Calculated properties

## dibromogermane (GeH2Br2) (space group C2/c)
evGW0@r2SCAN results
computed E_g^dir: 7.393 eV

## LiVPtZn (space group F-43m), on the lattice of LiNbPtZn
r²SCAN results
computed E_g^dir: 0.532 eV

## Cs2K2HfS4 (space group C222)
r2SCANh results
computed E_g^dir: 3.708 eV

## MgSc2SiSe6 (space group R-3)
HSE06 results
computed E_g^dir: 1.359 eV

## LiGaC (space group P6_3/mmc)
HSE06@PBE results
computed E_g^dir: 2.485 eV

## Hg3ZnSe4 (space group Amm2)
SOGGA11 results
computed E_g^dir: 0.344 eV

## brannerite-type ZnV2O6 (space group C2/m), -2% uniaxial strain along [001]
GGA-PBEsol results
computed E_g^dir: 2.148 eV
expt.: unstrained ZnV2O6 (C2/m): smallest direct gap = 2.6 eV (powder, diffuse reflectance)

## Zr2PtS6 (space group P-31m), (0001)-plane biaxial strain: +2%, cell clamped out of plane
HSE06+D3 results
computed E_g^dir: 2.301 eV
median optical transition energy E_med: 4.994 eV
strain energy E_s: 6.712 meV atom⁻¹
average in-plane stress (tensile positive): 2.462 GPa

## ZnAs2F12 (space group P-1), P = 3 GPa
HSE06+D3(BJ) results
computed E_g^dir: 7.085 eV

## BaHSeI (space group P6_3mc)
PBEsol+D3(BJ) results
computed E_g^dir: 3.381 eV

## Cd5HgSSe5 (space group R3)
M05-2X results
computed E_g^dir: 3.683 eV

## Cs3Na6SbAs2O12 (space group I222), +1.5% shear strain between [010] and [001]
HSE06 results
computed E_g^dir: 4.628 eV

## Ca4Ti3O10 (space group I4/mmm), constrained to the Ca4Zr3O10 lattice
N12 results
computed E_g^dir: 1.959 eV

## Rh2O3(II)-type indium oxide, under +3.6% shear between [001] and [010]
r²SCAN results
computed E_g^dir: 1.536 eV
expt.: unstrained In2O3 (Ia-3): optical gap = 3.7 eV

## Al7P6Sb (space group Cm), -0.75% uniaxial strain along [010]
BEEF-vdW results
computed E_g^dir: 0.727 eV

## C6H10Cl4N4Sn (space group P-1), P = 1 GPa
TASK results
computed E_g^dir: 2.331 eV

## CsS3 (space group P-1)
HSE06 results
computed E_g^dir: 2.736 eV

## ScAgO2 (space group P6_3/mmc), constrained to the LuAgO2 lattice
HSE06 results
computed E_g^dir: 3.966 eV
shear modulus (VRH average): 40.45 GPa
isotropic Young's modulus in the Voigt–Reuss–Hill (VRH) scheme: 102.8 GPa
C11: 131.4 GPa
C12: 31.89 GPa
C13: 35.27 GPa

## Cd3Zn3Se5Te (space group P3m1), (0001)-plane biaxial strain: +1.6%, cell clamped out of plane
GLLB-SC results
computed E_g^dir: 0.959 eV

## Ba4AsTe2I (space group I4/mmm), constrained to the Ba4SbTe2I lattice
GW (G0W0@r2SCAN) results
computed E_g^dir: 1.864 eV

## Bi2Se2S (space group R3m)
HSE06 results
computed E_g^dir: 0.958 eV
reciprocal of the direction-averaged inverse hole effective mass: 0.284 m0

## famatinite (Cu3SbS4), ε_[110] = +1.6%, uniaxial
HSE06 results
remark: doubtful
computed E_g^dir: 0.424 eV
expt.: unstrained Cu3SbS4 (famatinite, I-42m): band gap = 0.74 eV (298 K)

## C10H6Br2N2O4 (space group P-1)
mBEEF results
computed E_g^dir: 1.625 eV

## Rb4TeSSe4 (space group Cm)
SCAN+rVV10 results
computed E_g^dir: 1.126 eV